Calculated properties

ZnNi2Zr2Ge [Amm2, No. 38]; PBEsol; density of states within about 0.4 eV of the Fermi level 1.024 states/eV per atom; largest spin moment on one atom 0.000 μB
Ta3WO8 [Cmmm]; PBEsol; volume 11.5 Å³ per atom
ZnHg2CdTe4 [Pmm2, No. 25], uniaxial strain ∥ [001]: -1.2%; rev-vdW-DF2; volume 34.6 Å³ per atom
AlMo6Ti [Pm-3, No. 200]; RPBE; density of states within about 0.2 eV of the Fermi level 0.746 states/eV per atom
chalcopyrite silver gallium diselenide; PET-OMAD-S (machine-learned potential); lowest optical phonon at the zone centre (negative if imaginary) 22.07 cm⁻¹
face-centered cubic germanium, at 1.5 GPa; GFN1-xTB (tight binding); volume 18.2 Å³ per atom [observed: Ge (Fd-3m) at ambient pressure: volume = 22.63 Å³/atom (diffraction)]
hcp lutetium; r2SCAN; density of states within about 0.2 eV of the Fermi level 1.662 states/eV per atom; mean Fermi velocity 3.009 10⁵ m/s
ZnHg2MgO4 [Pmmm, No. 47]; BLYP; density of states within about 0.2 eV of the Fermi level 0.131 states/eV per atom
silver antimony selenide [R-3m, No. 166], constrained to the AgAsSe2 lattice; PBEsol; mean distance to the nearest neighbour 2.712 Å; mean distance from the Sb site to its 6 nearest neighbours 2.797 Å
Al3ZrHfC4 [P-6m2, No. 187]; PET-OMat-S (machine-learned potential); volume 12.0 Å³ per atom
MgSn3O4, two-dimensional (2D) nanosheet, +1.5% in-plane biaxial strain; PBE+D3(BJ) (remark: doubtful); ionization potential 4.65 eV
Co2TiZrSb2 [P-4m2, No. 115]; LDA; elastic Debye temperature 413.0 K
CuBi [R-3m], on the lattice of CuIn; PBEsol; density of states within about 0.2 eV of the Fermi level 0.318 states/eV per atom; mean Fermi velocity 13.46 10⁵ m/s
Cu5NiSn2 [Amm2], at 5 GPa; PET-OMat-S (machine-learned potential); volume 13.6 Å³ per atom
Pt6CoFe [P4mm, No. 99]; SevenNet-l3i5 (machine-learned potential); volume 14.6 Å³ per atom
WMo6CrN8 [Pm], +2% biaxial strain in the (001) plane, other dimensions held; PET-OMat-S (machine-learned potential); energy relative to the unstrained cell 17.92 meV/atom; mean in-plane stress, positive in tension 13.84 GPa
ordered W0.5Mo0.5S2 [P-6m2, No. 187], uniaxial strain ∥ [0001]: +0.5%; r2SCAN+D3(BJ); volume 18.0 Å³ per atom
Cd3Mg4O7 [Imm2], +0.5% uniaxial strain along [010]; LDA; volume 13.4 Å³ per atom
gallium antimonide; r2SCAN; shear modulus (Hill average) 31.86 GPa; Young's modulus (Hill average) 79.48 GPa; elastic constant C11 83.72 GPa; elastic constant C12 36.80 GPa; elastic constant C44 39.11 GPa [observed: shear modulus = 35.4 GPa (zincblende, isotropic polycrystal average), Young's modulus = 88 GPa (zincblende, isotropic polycrystal average), C11 = 88.34 GPa (single crystal, 300 K), C12 = 40.4 GPa (cubic, 298 K), C44 = 43.3 GPa (cubic, 298 K)]
ordered In0.5Ga0.5N [Pmc21, No. 26], uniaxial strain ∥ [010]: -1.5%; PET-MAD-S 1.6 (machine-learned potential); volume 13.2 Å³ per atom
tantalum(V) oxide [Pmm2, No. 25]; SevenNet-l3i5 (machine-learned potential) (remark: doubtful); volume 12.8 Å³ per atom [observed: Ta2O5 (Pmmm): volume = 12.73 Å³/atom (diffraction)]
ordered Mg0.625Zn0.375O [R3m, No. 160], -0.75% equibiaxial strain in (0001); PBEsol; calculated band gap 2.40 eV
rock-salt barium selenide [Fm-3m, No. 225], uniaxial strain ∥ [111]: +1.2%; PBE0; calculated band gap 3.50 eV [observed: unstrained BaSe (Fm-3m): band gap = 3.6 eV]
Ge2Ti2Te5 [P-3m1], +2% uniaxial strain along [11-20]; rev-vdW-DF2; volume 26.1 Å³ per atom